compound; symmetry; case; functional; remark; result; measured
Lu2Mn2O3Se2; #139; -; PBEsol; not the ground state; enthalpy of formation -2.00 eV atom⁻¹; -
CdCN2; #166; -; MACE-MPA-0 (machine-learned potential); -; "G_Hill 23.21 GPa; E_VRH 64.10 GPa; stiffness matrix element C11 102.0 GPa; stiffness matrix element C12 62.43 GPa; stiffness matrix element C13 77.15 GPa; stiffness matrix element C33 237.0 GPa"; -
La3Cd2Sn2; #71; -; r2SCAN; -; "theoretical density 6.694 g/cc; average nearest-neighbour interatomic distance 3.048 Å; a 4.608 Å; unit-cell parameter b 4.650 Å; c-axis length 20.35 Å; average Cd-site bond length (3 nearest neighbors) 2.800 Å"; -
Bi3O4Br; #123; -; r2SCAN; -; mean atomic volume 18.2 A^3/atom; Bi3O4Br (Pnna): volume = 19.23 Å³/atom (diffraction)
MnNiSn; #216; -; PET-OMat-S (machine-learned potential); -; "G_Hill 32.84 GPa; E_VRH 88.22 GPa; stiffness matrix element C11 140.7 GPa; stiffness matrix element C12 70.16 GPa; stiffness matrix element C44 31.33 GPa; ν (Hill average) 0.343"; -
Mn3Mg3Se2Te4; #8; -; PBEsol; -; mean atomic volume 29.5 A^3/atom; -
NaGaSTe; #46; at 4.5 GPa; HSE06; -; calculated bandgap energy 2.04 eV; -
MnB4; #71; +2.4% biaxial (100) strain at constant perpendicular cell length; PBEsol; -; net spin moment 0.11 μB/atom; -
NiCu8In5; Amm2; -; r2SCAN+rVV10; -; electronic density of states near the Fermi level (within about 0.4 eV) 0.276 states/eV per atom; -
PtAgCuAl; #47; under biaxial strain of -1.6% in the (001) plane; EAM (force field); doubtful: it relaxed to a cell whose proportions differ from the given one's by over 8%; mean atomic volume 14.4 A^3/atom; -
InAl4Sb2As3; #119; -; optB86b-vdW; -; mean atomic volume 26.9 A^3/atom; -
SrPbW2O8; #82; -; HSE06; -; "theoretical density 7.246 g/cc; average nearest-neighbour interatomic distance 1.923 Å; a 5.482 Å; c-axis length 12.06 Å; average Pb-site bond length (8 nearest neighbors) 2.641 Å"; -
SiHF3; #173; at 8 GPa; HSE06+D3; -; mean atomic volume 10.4 A^3/atom; -
ScRh4In3; #47; -; SCAN; -; electronic density of states near the Fermi level (within about 0.2 eV) 0.285 states/eV per atom; -
Ge3S2Te4; P3m1; -; HSE06; -; electronic density of states near the Fermi level (within about 0.2 eV) 0.489 states/eV per atom; -
FeB; Pnma; spins up-down-up-down; r2SCAN; -; maximum atom-resolved spin moment 1.847 Bohr magnetons; FeB (Pnma): ordered moment = 1.1 μB (for Fe, 4 K, magnetisation)
Ta4V5; #164; -; HSE06; doubtful: it relaxed to a cell whose proportions differ from the given one's by over 8%; "electronic density of states near the Fermi level (within about 0.2 eV) 0.996 states/eV per atom; G_Hill 44.60 GPa; E_VRH 124.5 GPa; stiffness matrix element C11 267.9 GPa; stiffness matrix element C12 155.3 GPa; stiffness matrix element C13 162.7 GPa"; -
hexagonal FeGe; -; +2.4% uniaxial deformation along [11-20]; r2SCAN; doubtful; "ΔE vs. the undeformed cell 5.157 meV/atom; uniaxial tensile stress (negative in compression) 4.488 GPa"; -
Cd3HgTe4; #42; -; evGW0@r2SCAN; -; calculated bandgap energy 1.10 eV; Cd0.75Hg0.25Te (alloy, F-43m): optical gap = 1.15 eV (film, electrodeposited as x = 0.72, annealed at 300 C with Hg loss, optical absorption)
1T''-NbTe2; -; +2.25% uniaxial deformation along [010]; LDA; -; mean atomic volume 25.5 A^3/atom; unstrained NbTe2 (C2/m): volume = 26.20 Å³/atom (diffraction)
CTe2; #136; -; r2SCAN+D3(BJ); -; effective mass of electrons 0.65 m0; -
Ca5PdAg4; #123; +0.5% uniaxial deformation along [100]; r2SCAN+SOC; -; mean atomic volume 24.3 A^3/atom; -
Sr2BiTaO6; #225; -; WC; doubtful: it includes the strain energy of another functional's geometry; enthalpy of formation -2.49 eV atom⁻¹; -
L12 VCo3; -; under biaxial strain of +2% in the (111) plane; MEAM (force field); -; "ΔE vs. the undeformed cell 8.015 meV/atom; average in-plane stress (σ_xx + σ_yy)/2 (tensile > 0) 5.541 GPa"; -